Crystal; Space group; Theory; Volume [Å³/atom]; measured
cubic Cu3B7O13Br boracite; -; r2SCAN; 8.9; volume = 8.90 Å³/atom (diffraction)
Bi2 Co1 O6 Sn1; R-3m, No. 166; r2SCAN+U+rVV10; 13.9; -
GeNbO; C2; r2SCAN; 14.0; -
Au1 Fe1 Si2; P2/c, No. 13; r2SCAN; 13.7; -
Ca1 Ge1 P1; P4/nmm, No. 129; r2SCAN; 22.8; -
B24 C3 O2; Cm, No. 8; r2SCAN+rVV10; 7.2; -
Lu3 Mn2 Si3; Cmcm, No. 63; r2SCAN; 18.3; -
Mn3AlSi2; P4mm; r2SCAN; 13.8; -
I1 In1; Cmcm, No. 63; HSEsol; 35.3; volume = 37.35 Å³/atom (diffraction)
PdAs2O6; P-31m; HSE06; 10.5; -
B1 C1 Th2; Cmcm, No. 63; r2SCAN; 19.0; -
Ba1 Ga2 Se5 Sr1; P63/m, No. 176; r2SCAN; 30.1; -
ordered Cd0.2Zn0.8O; Pca21, No. 29; r2SCAN; 12.6; -
Bi1 Ga1; Pnnm, No. 58; r2SCAN+rVV10; 30.6; -
LiBC2O6; C2; r2SCAN; 10.7; -
L12 Fe3Ga; Pm-3m, No. 221; r2SCAN; 12.1; volume = 12.67 Å³/atom (diffraction)